Relaxed structures from a DFT study of Au on Ge's site in GeO2 (P3121)

They can include metastable forms and reference structures, such as a clean host or a free molecule. Learned potentials proposed many of the starting structures, and made any amorphous part.

A periodic cell (AuGe23O48, charge +1), relaxed in r2SCAN with forces of up to 0.21 eV/Å left:
72
Lattice="-4.9875 -8.6387 0 -9.9751 0 0 0 0 -11.3487" pbc="T T T"
Ge -8.675 -6.245 -11.32
Ge -11.049 -1.963 -11.292
O -9.301 -4.681 -10.84
O -4.141 -4.543 -10.807
O -1.705 -0.379 -10.839
O -6.353 -2.91 -10.055
O -8.808 -7.328 -9.935
O -11.347 -3.039 -9.921
Ge -5.302 -4.212 -9.509
Ge -7.68 -8.588 -9.433
Au -11.908 -8.535 -9.446
Ge -10.303 -4.365 -9.418
O -6.266 -5.604 -9.03
O -9.023 -1.616 -9.012
O -3.781 -1.245 -8.952
O -11.25 -5.759 -8.924
O -8.786 -0.257 -8.889
O -6.657 -8.18 -8.053
O -4.316 -3.869 -8.09
O -9.282 -4.064 -7.995
Ge -6.019 -6.603 -7.582
Ge -3.609 -2.344 -7.587
O -11.709 -8.186 -7.52
Ge -8.649 -2.519 -7.456
Ge -10.987 -6.607 -7.373
O -4.319 -6.727 -7.159
O -6.947 -2.658 -7.054
O -1.933 -2.6 -7.111
O -9.271 -6.822 -7.029
O -4.421 -1.694 -6.159
O -6.776 -5.948 -6.116
O -11.825 -5.75 -6.069
O -9.434 -1.697 -6.118
Ge -13.488 -6.185 -5.687
Ge -6.089 -1.937 -5.674
Ge -1.15 -1.935 -5.678
Ge -8.452 -6.172 -5.622
O -9.09 -4.595 -5.154
O -1.77 -0.357 -5.209
O -4.15 -4.647 -5.078
O -6.709 -0.406 -5.12
O -13.788 -7.31 -4.351
O -11.315 -3.003 -4.287
O -8.74 -7.256 -4.242
O -6.23 -2.981 -4.232
Ge -5.285 -4.374 -3.788
Ge -10.24 -4.322 -3.837
Ge -7.807 -0.025 -3.812
Ge -2.8 -0.03 -3.826
O -11.244 -5.702 -3.424
O -3.791 -1.427 -3.359
O -6.385 -5.631 -3.277
O -8.858 -1.335 -3.287
O -11.74 -8.265 -2.463
O -6.815 -8.34 -2.374
O -9.313 -3.991 -2.373
O -4.17 -4.069 -2.262
Ge -11.099 -6.716 -1.985
Ge -6.265 -6.749 -1.903
Ge -8.631 -2.438 -1.921
Ge -3.544 -2.344 -1.887
O -6.939 -2.762 -1.524
O -9.488 -6.982 -1.355
O -4.552 -6.821 -1.447
O -1.913 -2.661 -1.363
Ge -3.722 -5.387 -0.898
O -12.014 -5.798 -0.753
O -7.009 -6.012 -0.496
O -9.393 -1.763 -0.478
O -4.443 -1.737 -0.532
Ge -6.17 -1.918 -0.177
O -6.793 -0.291 -0.004

A periodic cell (AuGe53O108, charge -1), relaxed in r2SCAN with forces of up to 0.13 eV/Å left:
162
Lattice="7.4813 -4.3193 -11.3487 0 8.6387 -11.3487 7.4813 4.3193 11.3487" pbc="T T T"
O 8.403 3.629 -19.591
O 8.031 2.391 -17.215
Ge 6.306 2.355 -16.952
O 5.696 3.953 -16.531
O 8.639 5.606 -15.695
O 3.679 5.664 -15.587
Ge 7.14 0 -15.134
Ge 4.719 4.328 -15.109
Ge 9.691 4.31 -15.128
O 6.243 7.284 -14.679
O 11.159 7.296 -14.676
O 8.621 3.041 -14.555
O 8.161 0.385 -13.747
O 5.767 4.676 -13.732
O 10.734 4.685 -13.75
Ge 6.443 6.234 -13.272
Ge 11.381 6.244 -13.272
Ge 8.836 1.918 -13.216
O 8.128 6.003 -12.8
O 5.534 1.7 -12.72
O 3.142 6.218 -12.716
O 8.04 2.566 -11.778
O 5.708 6.936 -11.842
O 10.586 6.925 -11.849
Ge 8.907 6.699 -11.372
Ge 13.835 6.719 -11.359
Ge 6.354 2.383 -11.31
Ge 4.012 6.97 -11.346
O 8.31 8.278 -10.869
O 13.151 8.269 -10.892
O 3.72 8.656 -10.926
O 8.252 -0.582 -10.777
O 10.737 3.881 -10.847
O 5.733 3.962 -10.85
O 8.704 5.637 -9.976
O 13.588 5.659 -9.968
O 3.736 5.82 -10
O 11.14 1.233 -9.924
O 6.188 1.28 -9.946
Ge 7.215 -0.069 -9.461
Ge 9.729 4.302 -9.464
Ge 4.694 4.434 -9.494
Au 2.342 8.639 -9.454
Ge 7.308 8.64 -9.457
Ge 12.193 8.64 -9.457
O 8.662 2.996 -8.969
O 3.662 3.089 -8.99
O 6.285 7.29 -8.998
O 11.148 7.311 -8.964
O 6.106 -1.335 -8.944
O 8.216 0.358 -8.066
O 5.702 4.729 -8.069
O 10.731 4.682 -8.059
O 0.776 4.902 -8.144
O 3.727 8.622 -7.988
O 8.311 9.003 -8.045
O 13.153 9.01 -8.023
Ge 6.354 -2.398 -7.555
Ge 8.85 1.92 -7.583
Ge 3.864 2.022 -7.593
Ge 6.376 6.272 -7.564
Ge 11.358 6.252 -7.567
Ge 1.32 6.44 -7.443
O 8.066 -2.49 -7.174
O 5.532 1.745 -7.099
O 10.525 1.69 -7.093
O 2.995 5.997 -7.053
O 8.043 6.007 -7.059
O 13.03 6.026 -7.066
O 10.624 -1.9 -6.196
O 8.045 2.623 -6.177
O 13.015 2.62 -6.193
O 3.031 2.662 -6.171
O 10.539 6.934 -6.157
O 5.583 -1.714 -6.117
O 5.561 6.937 -6.146
Ge 8.932 -1.966 -5.731
Ge 1.354 2.4 -5.698
Ge 6.372 2.385 -5.685
Ge 11.348 2.384 -5.693
Ge 3.871 6.705 -5.702
Ge 8.866 6.71 -5.665
Ge 3.9 -1.923 -5.643
O 3.252 -0.365 -5.165
O 8.366 -0.383 -5.187
O 0.684 3.936 -5.176
O 5.748 3.946 -5.175
O 10.719 3.951 -5.192
O 3.226 8.25 -5.167
O 8.256 8.282 -5.17
O 6.226 1.28 -4.318
O 11.15 1.314 -4.302
O 3.706 5.662 -4.276
O 8.68 5.654 -4.261
O 13.51 5.62 -4.215
O 6.24 9.994 -4.238
Ge 2.21 0.009 -3.786
Ge 7.293 -0.031 -3.828
Ge 12.199 -0.008 -3.806
Ge 4.724 4.319 -3.783
Ge 9.721 4.32 -3.783
Ge 7.291 8.672 -3.739
O 3.704 2.978 -3.287
O 8.678 2.988 -3.303
O 13.514 3.019 -3.349
O 11.15 7.327 -3.264
O 6.224 7.36 -3.248
O 8.64 11.671 -3.218
O 3.227 0.388 -2.398
O 8.258 0.358 -2.397
O 13.176 0.369 -2.385
O 5.75 4.692 -2.393
O 10.721 4.689 -2.374
O 8.364 9.021 -2.379
Ge 13.789 1.963 -1.96
Ge 3.87 1.933 -1.863
Ge 8.866 1.932 -1.9
Ge 6.372 6.254 -1.882
Ge 11.348 6.257 -1.873
Ge 8.931 10.604 -1.833
O 0.552 1.92 -1.697
O 5.561 1.702 -1.419
O 10.54 1.706 -1.408
O 3.031 5.973 -1.397
O 8.043 6.016 -1.389
O 5.583 10.353 -1.448
O 2.993 2.641 -0.511
O 8.042 2.632 -0.505
O 13.03 2.616 -0.5
O 5.529 6.892 -0.468
O 10.524 6.951 -0.473
O 8.065 11.131 -0.392
Ge 1.319 2.196 -0.12
Ge 6.374 2.367 -0.002
Ge 11.357 2.389 0.002
Ge 3.862 6.616 0.027
Ge 8.849 6.72 0.017
O 5.695 3.908 0.502
O 10.729 3.958 0.49
O 8.211 8.282 0.496
O 0.917 0.695 0.692
O 6.282 1.348 1.433
O 11.149 1.331 1.398
O 8.663 5.646 1.403
Ge 4.69 4.207 1.928
Ge 9.729 4.339 1.897
Ge 7.214 8.709 1.894
O 3.729 2.823 2.436
O 8.703 3.005 2.411
O 6.187 7.362 2.381
O 5.73 4.678 3.282
O 10.74 4.757 3.278
Ge 6.352 6.256 3.744
Ge 4.013 1.671 3.781
Ge 8.906 1.943 3.807
O 8.038 6.069 4.212
O 5.709 1.711 4.274
O 10.585 1.716 4.284
O 8.129 2.638 5.236
Ge 6.443 2.409 5.706
O 5.767 3.967 6.167
O 8.621 5.596 6.99

A periodic cell (AuGe53O108, charge +1), relaxed in r2SCAN with forces of up to 0.19 eV/Å left:
162
Lattice="7.4813 -4.3193 -11.3487 0 8.6387 -11.3487 7.4813 4.3193 11.3487" pbc="T T T"
O 5.842 4.685 -19.438
O 8.066 2.694 -17.543
Ge 6.411 2.395 -17.015
O 5.704 3.935 -16.58
O 3.676 5.613 -15.696
O 8.612 5.609 -15.631
O 6.322 1.415 -15.526
Ge 4.701 4.287 -15.164
Ge 7.171 -0.049 -15.112
Ge 9.687 4.332 -15.082
O 6.153 7.25 -14.689
O 8.661 2.94 -14.644
O 11.107 7.257 -14.601
O 5.785 4.607 -13.806
O 8.246 0.291 -13.572
O 10.628 4.672 -13.629
Ge 6.414 6.176 -13.311
Ge 8.83 2.035 -13.163
Ge 11.299 6.241 -13.165
O 3.025 5.899 -12.901
O 7.852 -2.443 -12.798
O 8.089 5.998 -12.786
O 5.482 1.667 -12.732
Ge 8.72 -1.037 -12.245
O 5.598 6.778 -11.882
O 7.93 2.669 -11.814
O 10.495 6.978 -11.777
Ge 3.86 6.709 -11.57
Ge 13.852 6.761 -11.374
O 3.323 8.367 -11.403
Ge 6.247 2.411 -11.328
Ge 11.332 2.396 -11.284
Ge 8.809 6.719 -11.339
O 5.647 3.988 -10.887
O 10.669 3.964 -10.851
O 13.205 8.327 -10.882
O 8.322 -0.173 -10.807
O 8.146 8.28 -10.847
O 3.635 5.766 -10.062
O 6.092 1.329 -9.941
O 11.107 1.353 -9.886
O 8.633 5.677 -9.924
O 13.684 5.758 -9.927
Ge 7.199 0.054 -9.45
Ge 4.637 4.432 -9.505
Au 3.53 8.805 -9.5
Ge 9.687 4.357 -9.43
Ge 7.147 8.613 -9.434
Ge 12.234 8.663 -9.443
O 1.206 7.203 -9.165
O 1.593 8.541 -9.157
O 6.286 -1.382 -9.038
O 3.613 3.083 -9.007
O 8.642 3.03 -8.936
O 6.133 7.281 -8.917
O 11.215 7.331 -8.911
O 5.659 4.695 -8.083
O 10.738 4.695 -8.054
O 8.137 9.078 -8.059
O 8.191 0.411 -8.046
Ge 6.465 -2.386 -7.584
Ge 3.858 2.018 -7.62
Ge 1.409 6.306 -7.586
O 3.629 9.041 -7.55
Ge 8.85 1.964 -7.545
Ge 6.355 6.209 -7.526
Ge 11.389 6.245 -7.533
O 8.148 -2.522 -7.089
O 5.524 1.744 -7.12
O 10.524 1.71 -7.064
O 8.04 5.968 -7.083
O 3.087 6.122 -7.109
O 13.045 5.934 -7.001
O 5.584 -1.713 -6.212
O 3.046 2.7 -6.202
O 8.026 2.612 -6.125
O 12.998 2.681 -6.115
O 5.582 6.912 -6.103
O 10.531 6.904 -6.137
O 10.592 -1.547 -5.934
Ge 3.905 -1.978 -5.753
Ge 1.393 2.405 -5.702
Ge 6.337 2.385 -5.687
Ge 8.855 6.653 -5.666
Ge 3.885 6.77 -5.663
Ge 8.89 -1.889 -5.613
Ge 11.324 2.384 -5.639
O 3.261 -0.41 -5.28
O 5.757 3.974 -5.202
O 8.205 8.221 -5.201
O 8.215 -0.338 -5.14
O 10.645 3.92 -5.125
O 0.807 3.953 -5.063
O 3.291 8.304 -5.062
O 6.096 1.312 -4.3
O 11.127 1.299 -4.26
O 3.642 5.647 -4.311
O 8.615 5.621 -4.253
O 6.171 9.941 -4.308
Ge 2.181 -0.087 -3.928
Ge 7.145 -0.004 -3.782
Ge 4.698 4.324 -3.836
Ge 7.175 8.581 -3.814
Ge 12.134 -0.046 -3.747
Ge 9.623 4.277 -3.728
O 3.653 2.963 -3.437
O 8.605 11.576 -3.379
O 13.505 3.056 -3.265
O 6.097 7.286 -3.3
O 11.149 7.272 -3.318
O 8.543 2.994 -3.191
O 3.183 0.339 -2.546
O 5.641 4.668 -2.377
O 10.664 4.659 -2.353
O 8.168 8.951 -2.403
O 8.094 0.352 -2.334
O 13.037 0.372 -2.275
Ge 3.789 1.891 -2.036
Ge 8.821 10.525 -1.967
Ge 13.613 1.958 -1.866
Ge 6.303 6.23 -1.9
Ge 11.289 6.237 -1.896
Ge 8.706 1.912 -1.803
O 5.413 1.673 -1.419
O 7.976 6.007 -1.404
O 5.498 10.328 -1.369
O 10.386 1.698 -1.325
O 2.973 5.973 -1.3
O 2.906 2.809 -0.778
O 8.017 11.284 -0.595
O 12.864 2.721 -0.477
O 5.505 6.915 -0.477
O 10.47 6.951 -0.506
O 7.857 2.513 -0.367
Ge 6.158 2.311 0.039
Ge 8.79 6.745 -0.02
Ge 11.212 2.411 0.063
O 10.562 3.975 0.512
O 8.175 8.323 0.46
O 5.572 3.869 0.572
O 5.87 1.111 1.36
O 8.564 5.726 1.409
O 11.137 1.33 1.452
Ge 9.595 4.4 1.925
Ge 7.207 8.711 1.884
Ge 4.642 4.34 2.002
O 8.575 3.065 2.448
O 6.105 7.44 2.4
O 3.623 3.037 2.588
O 5.717 4.796 3.318
O 10.67 4.774 3.272
O 8.248 9.06 3.278
Ge 8.868 1.961 3.793
Ge 6.319 6.372 3.787
Ge 3.999 2.082 4.05
O 10.562 1.67 4.181
O 8.011 6.157 4.224
O 5.746 2.108 4.282
O 8.222 2.64 5.298
Ge 6.539 2.497 5.797
O 5.872 4.027 6.358
O 8.635 5.595 6.976

A periodic cell (AuGe53O108, charge -3), relaxed in r2SCAN:
162
Lattice="7.4813 -4.3193 -11.3487 0 8.6387 -11.3487 7.4813 4.3193 11.3487" pbc="T T T"
O 5.681 4.898 -19.195
O 8.096 2.543 -17.406
Ge 6.414 2.39 -16.971
O 5.749 3.96 -16.519
O 8.757 5.619 -15.584
O 3.731 5.709 -15.595
O 6.203 1.365 -15.543
Ge 7.262 0.03 -15.104
Ge 4.745 4.349 -15.126
Ge 9.811 4.3 -15.079
O 6.299 7.251 -14.681
O 11.198 7.329 -14.599
O 8.704 3.046 -14.532
O 8.264 0.397 -13.702
O 5.78 4.671 -13.735
O 10.892 4.685 -13.74
Ge 8.867 1.955 -13.16
Ge 6.43 6.231 -13.243
Ge 11.533 6.256 -13.216
O 8.096 5.956 -12.75
O 3.09 6.084 -12.784
O 5.569 1.753 -12.718
O 5.635 6.953 -11.863
O 8.028 2.699 -11.788
O 10.592 6.848 -11.843
Ge 3.889 7.063 -11.509
Ge 8.925 6.691 -11.377
Ge 6.34 2.509 -11.316
Ge 8.805 -1.931 -11.194
Ge 13.923 6.846 -11.243
O 12.84 8.281 -11.244
O 8.186 -0.267 -10.89
O 5.648 4.076 -10.914
O 8.27 8.255 -10.886
O 10.74 3.922 -10.817
O 13.461 5.396 -10.255
O 3.694 6.002 -10.043
O 11.186 1.305 -9.872
O 6.186 1.478 -9.9
O 8.726 5.695 -9.929
O 8.33 -2.753 -9.752
Ge 4.612 4.572 -9.559
Ge 7.221 0.108 -9.467
O 14.417 7.687 -9.527
Ge 7.283 8.614 -9.462
Ge 12.659 8.615 -9.467
Ge 9.763 4.368 -9.422
O 3.599 3.212 -9.014
O 11.451 7.369 -8.97
O 6.085 -1.092 -8.872
O 8.681 3.08 -8.907
O 6.205 7.337 -8.927
Au 1.262 8.35 -8.912
O 3.318 0.507 -8.15
O 3.098 8.815 -8.174
O 5.658 4.756 -8.136
O 8.331 8.942 -8.081
O 8.223 0.455 -8.043
O 10.755 4.763 -8.024
Ge 3.869 2.103 -7.653
Ge 11.437 6.334 -7.577
Ge 1.411 6.4 -7.609
Ge 6.351 -2.177 -7.507
Ge 8.846 2.007 -7.518
Ge 6.333 6.262 -7.535
O 5.441 10.156 -7.165
O 5.531 1.833 -7.127
O 8.005 5.965 -7.055
O 8.007 -2.457 -6.981
O 10.519 1.741 -7.039
O 2.998 5.846 -6.99
O 13.048 5.965 -6.974
O 10.542 10.279 -7.02
O 10.591 -1.841 -6.173
O 13.066 2.59 -6.171
O 3.052 2.654 -6.178
O 10.52 6.992 -6.203
O 5.519 -1.484 -6.097
O 8.001 2.686 -6.12
O 5.502 6.822 -6.089
Ge 3.865 -1.887 -5.671
Ge 1.381 2.416 -5.682
Ge 6.318 2.402 -5.653
Ge 11.4 2.386 -5.655
Ge 8.867 6.688 -5.693
Ge 8.94 -1.916 -5.599
Ge 3.835 6.498 -5.578
O 3.001 -0.397 -5.341
O 0.749 3.981 -5.188
O 10.78 3.957 -5.162
O 8.179 8.228 -5.196
O 8.417 -0.317 -5.075
O 3.259 8.108 -5.134
O 5.607 3.874 -5.037
O 6.19 1.255 -4.321
O 11.231 1.325 -4.259
O 1.137 1.364 -4.285
O 8.713 5.629 -4.282
O 6.108 9.888 -4.33
O 3.635 5.477 -4.143
Ge 2.155 -0.004 -3.839
Ge 7.281 0.007 -3.761
Ge 12.266 -0.038 -3.819
Ge 9.758 4.312 -3.767
Ge 7.201 8.626 -3.772
Ge 4.599 4.087 -3.567
O 8.765 2.955 -3.253
O 13.719 3.006 -3.29
O 6.174 7.293 -3.251
O 11.176 7.339 -3.288
O 8.582 11.647 -3.296
O 3.67 2.749 -2.981
O 3.387 0.185 -2.625
O 13.39 0.362 -2.532
O 10.775 4.701 -2.382
O 8.295 9.008 -2.442
O 8.21 0.391 -2.312
O 5.753 4.617 -2.318
Ge 13.937 1.911 -1.911
Ge 6.359 6.197 -1.881
Ge 11.385 6.275 -1.892
Ge 8.877 10.59 -1.899
Ge 8.915 1.927 -1.817
Ge 3.782 1.505 -1.497
O 5.739 10.443 -1.46
O 0.621 1.694 -1.352
O 8.053 6.001 -1.428
O 5.559 1.612 -1.331
O 10.556 1.593 -1.294
O 3.053 6.014 -1.319
O 13.067 2.64 -0.562
O 8.047 2.677 -0.478
O 10.54 6.92 -0.487
O 2.98 2.655 -0.391
O 5.574 6.876 -0.448
O 8.142 11.218 -0.435
O 3.485 0.116 -0.058
Ge 6.381 2.365 0.017
Ge 8.862 6.674 -0.008
Ge 11.467 2.276 0.077
Ge 3.907 6.674 0.074
O 5.72 3.914 0.536
O 10.766 3.864 0.462
O 8.276 8.234 0.506
O 8.682 5.566 1.352
O 6.29 1.355 1.463
O 11.483 1.356 1.552
Ge 7.166 8.671 1.822
Ge 4.704 4.244 1.94
Ge 9.788 4.291 1.858
O 3.625 2.958 2.424
O 8.764 2.975 2.416
O 6.206 7.29 2.376
O 8.181 9.184 3.172
O 5.758 4.65 3.306
Ge 3.734 1.709 3.683
Ge 8.893 1.885 3.796
Ge 6.392 6.226 3.759
O 8.073 6.044 4.245
O 7.929 2.521 5.126
Ge 6.243 2.258 5.567
O 5.669 3.851 6.063

A periodic cell (AuGe53O108, charge -2, atomic moments summing to 0.9 μB), relaxed in r2SCAN with forces of up to 0.16 eV/Å left:
162
Lattice="7.4813 -4.3193 -11.3487 0 8.6387 -11.3487 7.4813 4.3193 11.3487" pbc="T T T"
O 8.079 2.531 -17.48
Ge 6.399 2.376 -17.005
O 5.754 3.95 -16.548
O 6.144 1.325 -15.603
O 8.726 5.602 -15.634
O 3.725 5.691 -15.63
Ge 7.191 0.001 -15.095
Ge 4.753 4.344 -15.148
Ge 9.734 4.258 -15.12
O 6.29 7.223 -14.725
O 8.643 2.982 -14.592
O 11.173 7.309 -14.596
O 5.776 4.672 -13.752
O 8.185 0.388 -13.694
O 10.741 4.654 -13.717
Ge 6.428 6.236 -13.265
Ge 8.801 1.949 -13.168
Ge 11.37 6.217 -13.222
O 8.101 5.988 -12.759
O 5.51 1.742 -12.712
O 3.065 6.123 -12.704
O 5.653 7.003 -11.904
O 7.974 2.75 -11.83
O 10.567 6.907 -11.805
Ge 3.926 7.115 -11.473
Ge 8.824 -1.719 -11.278
Ge 11.342 2.324 -11.278
Ge 6.305 2.501 -11.321
Ge 8.881 6.695 -11.344
O 8.101 -0.097 -10.991
O 5.646 4.082 -10.933
O 10.748 3.912 -10.798
O 13.236 8.226 -10.813
O 8.264 8.266 -10.85
O 3.801 6.06 -10.015
O 11.151 1.255 -9.889
O 6.13 1.486 -9.891
O 13.593 5.568 -9.927
O 8.689 5.653 -9.932
O 8.474 -2.355 -9.702
Ge 4.65 4.593 -9.56
Ge 7.164 0.095 -9.499
Ge 9.722 4.322 -9.426
Ge 7.274 8.645 -9.431
Ge 12.211 8.66 -9.443
Au 1.335 8.678 -9.323
O 1.19 6.711 -9.067
O 3.589 3.268 -9.017
O 6.034 -1.144 -8.94
O 8.668 3.01 -8.936
O 11.17 7.339 -8.922
O 6.212 7.355 -8.912
O 8.158 0.403 -8.062
O 3.279 0.553 -8.146
O 5.711 4.748 -8.142
O 8.322 8.991 -8.055
O 13.219 9.12 -8.075
O 10.721 4.703 -8.019
O 3.11 8.788 -8.043
Ge 3.839 2.151 -7.66
Ge 6.36 -2.253 -7.603
Ge 8.805 1.946 -7.533
Ge 1.399 6.021 -7.497
Ge 6.34 6.268 -7.53
Ge 11.356 6.269 -7.533
O 5.486 1.826 -7.123
O 8.022 6.014 -7.051
O 13.03 6.031 -7.059
O 5.494 10.196 -7.088
O 7.976 -2.576 -7.017
O 10.471 1.684 -7.027
O 3.045 5.738 -6.923
O 10.575 -1.796 -6.201
O 5.534 -1.601 -6.177
O 13.003 2.609 -6.171
O 2.992 2.676 -6.193
O 7.973 2.669 -6.152
O 5.519 6.822 -6.079
O 10.52 6.951 -6.134
Ge 8.918 -1.952 -5.671
Ge 3.876 -1.898 -5.699
Ge 1.333 2.389 -5.686
Ge 6.298 2.392 -5.661
Ge 11.341 2.364 -5.654
Ge 8.841 6.712 -5.654
Ge 3.866 6.48 -5.544
O 3.081 -0.38 -5.328
O 8.374 -0.356 -5.151
O 10.729 3.942 -5.161
O 8.197 8.268 -5.154
O 0.712 3.948 -5.149
O 3.269 8.085 -5.115
O 5.606 3.875 -5.043
O 6.178 1.237 -4.336
O 1.147 1.347 -4.269
O 8.672 5.651 -4.253
O 6.144 9.947 -4.255
O 11.194 1.318 -4.241
O 3.646 5.482 -4.096
Ge 2.186 -0.007 -3.848
Ge 7.272 -0.028 -3.814
Ge 12.234 -0.023 -3.765
Ge 9.714 4.321 -3.769
Ge 7.205 8.645 -3.734
Ge 4.612 4.072 -3.564
O 8.676 2.985 -3.291
O 11.168 7.35 -3.301
O 8.611 11.632 -3.317
O 13.642 2.984 -3.249
O 6.163 7.311 -3.248
O 3.701 2.704 -3.027
O 3.347 0.166 -2.565
O 8.214 0.37 -2.369
O 13.26 0.353 -2.374
O 10.724 4.718 -2.377
O 8.264 9.029 -2.371
O 5.743 4.61 -2.301
Ge 8.848 1.934 -1.881
Ge 13.885 1.918 -1.856
Ge 6.32 6.203 -1.881
Ge 11.332 6.298 -1.89
Ge 8.886 10.619 -1.891
Ge 3.799 1.522 -1.503
O 10.53 1.705 -1.413
O 8.011 6.037 -1.405
O 5.556 10.293 -1.374
O 5.574 1.643 -1.33
O 0.579 1.744 -1.312
O 2.981 5.999 -1.317
O 13.023 2.598 -0.468
O 8.056 2.652 -0.48
O 3.005 2.753 -0.469
O 5.514 6.897 -0.469
O 10.486 6.989 -0.504
O 8.012 11.28 -0.503
O 3.539 0.179 -0.03
Ge 6.384 2.383 0.031
Ge 11.344 2.391 -0.005
Ge 8.816 6.746 -0.004
Ge 6.376 10.966 0.044
O 10.717 3.962 0.475
O 8.195 8.295 0.538
O 5.759 3.945 0.551
O 11.138 1.311 1.374
O 8.638 5.66 1.378
O 6.286 1.383 1.483
Ge 4.702 4.221 1.943
Ge 9.722 4.369 1.881
Ge 7.207 8.616 1.976
O 3.695 2.873 2.39
O 8.714 3.035 2.418
O 6.147 7.241 2.36
O 5.693 4.634 3.349
O 8.124 8.751 3.486
Ge 3.79 1.688 3.715
Ge 8.869 1.944 3.799
Ge 6.339 6.208 3.78
O 10.546 1.687 4.265
O 7.996 5.933 4.303
O 7.968 2.578 5.171
Ge 6.284 2.311 5.635
O 5.708 3.897 6.159

A periodic cell (AuGe53O108, atomic moments summing to 0.9 μB), relaxed in r2SCAN:
162
Lattice="7.4813 -4.3193 -11.3487 0 8.6387 -11.3487 7.4813 4.3193 11.3487" pbc="T T T"
O 8.01 2.465 -17.259
Ge 6.286 2.36 -16.959
O 5.68 3.954 -16.531
O 8.639 5.611 -15.667
O 3.68 5.678 -15.591
Ge 7.142 0 -15.126
Ge 4.709 4.336 -15.107
Ge 9.691 4.308 -15.113
O 6.247 7.288 -14.687
O 11.158 7.282 -14.669
O 8.625 3.022 -14.57
O 8.156 0.373 -13.727
O 5.769 4.68 -13.736
O 10.74 4.67 -13.738
Ge 6.473 6.229 -13.295
Ge 11.384 6.234 -13.263
Ge 8.827 1.915 -13.214
O 8.144 5.999 -12.796
O 5.531 1.712 -12.732
O 3.124 6.164 -12.743
O 5.714 6.931 -11.864
O 8.031 2.584 -11.786
O 10.597 6.919 -11.837
Ge 8.918 6.694 -11.362
Ge 13.845 6.729 -11.366
Ge 4.028 6.862 -11.395
Ge 6.346 2.387 -11.318
O 3.651 8.577 -10.991
O 8.302 8.267 -10.864
O 13.179 8.283 -10.884
O 8.262 -0.561 -10.767
O 10.729 3.887 -10.844
O 5.72 3.962 -10.841
O 6.174 1.276 -9.959
O 8.694 5.635 -9.968
O 13.618 5.682 -9.962
O 3.743 5.815 -9.988
O 11.129 1.237 -9.929
Ge 7.205 -0.056 -9.454
Ge 9.717 4.297 -9.459
Ge 4.695 4.413 -9.474
Au 2.43 8.634 -9.454
Ge 7.305 8.64 -9.453
Ge 12.201 8.639 -9.456
O 6.132 -1.357 -8.951
O 8.651 2.99 -8.963
O 3.642 3.09 -8.977
O 6.243 7.324 -8.972
O 11.156 7.307 -8.97
O 0.985 7.906 -8.328
O 8.206 0.357 -8.058
O 5.699 4.734 -8.056
O 10.726 4.675 -8.058
O 0.789 4.884 -8.149
O 8.306 9.013 -8.046
O 13.184 8.994 -8.031
O 3.657 8.7 -7.923
Ge 6.367 -2.409 -7.552
Ge 8.846 1.92 -7.574
Ge 3.853 2.017 -7.583
Ge 11.354 6.246 -7.573
Ge 6.376 6.278 -7.556
Ge 1.329 6.403 -7.435
O 8.078 -2.539 -7.154
O 10.522 1.687 -7.088
O 5.525 1.755 -7.101
O 3.01 6.024 -7.053
O 8.046 6.017 -7.068
O 13.029 6.019 -7.074
O 10.606 -1.854 -6.165
O 8.041 2.62 -6.168
O 13.014 2.614 -6.176
O 3.027 2.676 -6.166
O 10.544 6.929 -6.158
O 5.594 -1.714 -6.123
O 5.554 6.96 -6.15
Ge 8.909 -1.964 -5.705
Ge 1.353 2.409 -5.687
Ge 6.365 2.393 -5.686
Ge 11.341 2.382 -5.685
Ge 3.876 6.711 -5.677
Ge 8.87 6.706 -5.667
Ge 3.909 -1.915 -5.649
O 8.342 -0.376 -5.193
O 3.269 -0.349 -5.176
O 10.717 3.949 -5.187
O 0.68 3.951 -5.174
O 5.744 3.956 -5.176
O 3.208 8.257 -5.171
O 8.245 8.276 -5.173
O 1.159 1.304 -4.33
O 6.205 1.29 -4.317
O 11.144 1.304 -4.298
O 3.698 5.659 -4.266
O 8.675 5.654 -4.263
O 13.525 5.624 -4.22
O 6.246 9.99 -4.227
Ge 2.221 0.011 -3.798
Ge 7.282 -0.01 -3.825
Ge 12.191 -0.017 -3.801
Ge 4.726 4.319 -3.78
Ge 9.717 4.321 -3.78
Ge 7.28 8.649 -3.74
O 3.696 2.98 -3.291
O 8.673 2.99 -3.295
O 13.531 3.009 -3.337
O 11.139 7.338 -3.26
O 8.653 11.659 -3.256
O 6.203 7.349 -3.247
O 3.217 0.378 -2.389
O 8.246 0.365 -2.392
O 13.164 0.361 -2.378
O 5.745 4.684 -2.385
O 10.721 4.691 -2.375
O 8.34 9.013 -2.372
Ge 3.875 1.928 -1.881
Ge 8.868 1.934 -1.894
Ge 13.77 1.955 -1.946
Ge 6.365 6.248 -1.876
Ge 11.34 6.259 -1.875
Ge 8.91 10.6 -1.863
O 0.531 1.846 -1.643
O 5.554 1.682 -1.408
O 10.543 1.711 -1.402
O 3.022 5.968 -1.391
O 8.04 6.019 -1.393
O 5.588 10.347 -1.441
O 3.007 2.611 -0.504
O 8.046 2.622 -0.49
O 13.028 2.618 -0.486
O 5.525 6.887 -0.462
O 10.521 6.952 -0.471
O 8.075 11.185 -0.42
Ge 1.326 2.236 -0.119
Ge 6.375 2.363 -0.002
Ge 11.352 2.394 0.014
Ge 3.853 6.626 0.023
Ge 8.844 6.721 0.012
O 5.699 3.907 0.497
O 10.723 3.965 0.497
O 8.204 8.286 0.491
O 0.981 0.737 0.783
O 6.242 1.317 1.414
O 11.155 1.333 1.411
O 8.65 5.654 1.404
Ge 4.699 4.233 1.917
Ge 9.717 4.346 1.898
Ge 7.209 8.702 1.891
O 3.744 2.833 2.432
O 8.694 3.007 2.408
O 6.179 7.369 2.401
O 5.728 4.684 3.281
O 10.729 4.756 3.282
Ge 4.03 1.777 3.832
Ge 8.921 1.947 3.801
Ge 6.351 6.259 3.761
O 8.034 6.062 4.235
O 5.716 1.712 4.3
O 10.599 1.721 4.274
O 8.147 2.643 5.235
Ge 6.475 2.412 5.732
O 5.77 3.96 6.175
